Task: estimate the HSE06+D3 result for In₂Se₃ [C2, No. 5].
Answer: ΔE_f -0.63 eV/atom
Measurements on In2Se3 (phase not stated) find a formation enthalpy of -82 kcal/mol (298 K).

Task: estimate the r2SCAN+rVV10 result for KTlCl2 [I4/mmm].
Answer: calculated band gap 3.49 eV

Q: What does r2SCAN give for LiOsAl2 [Fm-3m]?
A: The magnetic moment per atom is 0.00 μB/atom.

Task: estimate the r2SCAN, from the Fermi surface result for Cs₂Nb₃Sn₅Br [P3̄m1, No. 164].
Answer: mean plasma frequency 3.00 eV

Q: What does PBEsol, at 300 K with vibrations give for B2 MgRh?
A: The atomic volume at 300 K with phonon contributions (PBEsol) is 14.84 Å3/atom.
When it is measured, the volume is 14.88 Å³/atom (diffraction).

Task: estimate the the Wannier-Mott model (on r2SCAN's masses and permittivity) result for K₂MgSnTe₄ [I4̄2m, No. 121].
Answer: Wannier-Mott exciton radius 12.6 Å and exciton binding energy E_b (Wannier–Mott model) 0.091 eV

Task: estimate the r2SCAN+rVV10 result for InSb₂S₄Cl [P2₁/m, No. 11].
Answer: calculated band gap 0.85 eV
Experimentally, InSb2S4Cl (C2/m) has a band gap of 1.8 eV (UV-vis diffuse reflectance).

Task: estimate the r2SCAN+rVV10 result for Sn₃Bi₂Sb₆ [R3̄m, No. 166].
Answer: width of the hyperbolic energy window 0.00 eV, chroma C* 1, perceptual lightness L* 93, a* -1, b* value 0.00 and smallest eigenvalue of the plasma frequency tensor 2.57 eV

Q: What does r2SCAN+D4 give for ScBr3 [C2/m]?
A: The ΔE_f is -1.96 eV/atom.
In the lab, ScBr3 (R-3) shows a formation enthalpy of -743.1 kJ/mol (298 K).

Q: What does r2SCAN give for K₂Na₃Au₅H₁₅ [Fmmm, No. 69]?
A: The magnetic moment per atom is 0.00 μB/atom.

Task: estimate the r2SCAN result for Ga₂Te₅ [I4/m, No. 87].
Answer: high-frequency dielectric constant ε_∞ 13.07

Task: estimate the r2SCAN, harmonic result for ScRhH₃ [Cmcm, No. 63].
Answer: r2SCAN-calculated lowest optical vibrational frequency at Γ (minus sign for imaginary modes) 146 cm⁻¹, highest optical phonon frequency at the Gamma point calculated with r2SCAN without LO/TO splitting 1778 cm⁻¹, r2SCAN minimum phonon frequency ω_min over cell-doubling modes (< 0 if imaginary) 63 cm⁻¹, largest imaginary phonon frequency (r2SCAN, given as negative, 0 if none) 0 cm⁻¹, highest r2SCAN phonon frequency 1784 cm⁻¹ and mean phonon wavenumber at the r²SCAN level 710 cm⁻¹